Calculated properties

GGA-PBEsol run on Cu3PTe4 (space group P-43m) finished: volume = 25 Å³/atom
HSE run on corundum-type V2O3 (space group R-3c) finished: volume = 10 Å³/atom; vs measured: volume 9.86 Å³/atom (diffraction)